Calculated properties

V$_3$O$_7$ (space group Pmmn), Cl on the O site ($\mathrm{Cl_{O}}$) (site 1 of 3), 1 in 28; LDA (remark: doubtful: the moment doesn't fit the electron count, so bands are partly filled on this k-mesh); computed largest E$_g$ near the Fermi energy 1.182 eV; computed E$_{LUMO}$ − E$_{HOMO}$ 0.000 eV
oP10-CrB$_4$; HSE06; mean atomic volume 7.2 Å³ per atom [experimental value: CrB4 (Immm): volume = 7.48 Å³/atom (293 K, diffraction)]
AlNiTe$_2$Br$_2$ (space group P$\bar{1}$); LDA (remark: doubtful: it includes the strain energy of another functional's geometry); mixing energy relative to NiTeBr and AlTeBr in the C2/m structure -11.08 meV atom⁻¹
Li$_2$CaThTe$_4$ (space group P2/m), neutral Cu in an interstitial position ($\mathrm{Cu_{i}}$), 32-atom cell; PBEsol; computed largest E$_g$ near the Fermi energy 0.897 eV; computed E$_{LUMO}$ − E$_{HOMO}$ 0.000 eV
stannite Cu$_2$ZnGeTe$_4$, Si on the Ge site (SiGe), 1 in 4; HSE12s; computed largest E$_g$ near the Fermi energy 0.509 eV; computed E$_{LUMO}$ − E$_{HOMO}$ 0.509 eV
Ba2Ag (space group I4/mmm), (100) surface, 12.2 Å film; MACE-MPA-0 (machine-learned potential); γ$_{surf}$ 0.38 J/m²
Zr$_2$Nb$_2$C$_3$ (space group R$\bar{3}$m); LDA; DOS within ~0.4 eV of E$_F$ 0.538 states/eV per atom
SrAgBi (space group F-43m), (110) surface, 12.5 Å film; HSE06; ionization energy 3.75 eV
Ta5Rh (space group P4/mmm), Sn substituting for Ta (site 2 of 3), 1 in 20; r2SCAN+rVV10; substitution energy -0.15 eV
Bi4SeTe5 (space group Imm2); PBEsol; mean atomic volume 31.5 Å³ per atom
Rh$_3$Pt$_7$ (1 0 0) (space group C2/m), 20.6 Å film; SOGGA (remark: doubtful: it includes the strain energy of another functional's geometry); γ$_{surf}$ 2.64 J/m²
Ti$_3$V$_2$Al (space group Cmmm); HSEsol; DOS within ~0.4 eV of E$_F$ 0.906 states/eV per atom; shear modulus (VRH average) 32.20 GPa; Young's modulus E in the Hill approximation 89.86 GPa; ν$_H$ 0.396; longitudinal wave velocity of the polycrystalline aggregate 6.077 km/s; v$_t$ (polycrystal) 2.526 km/s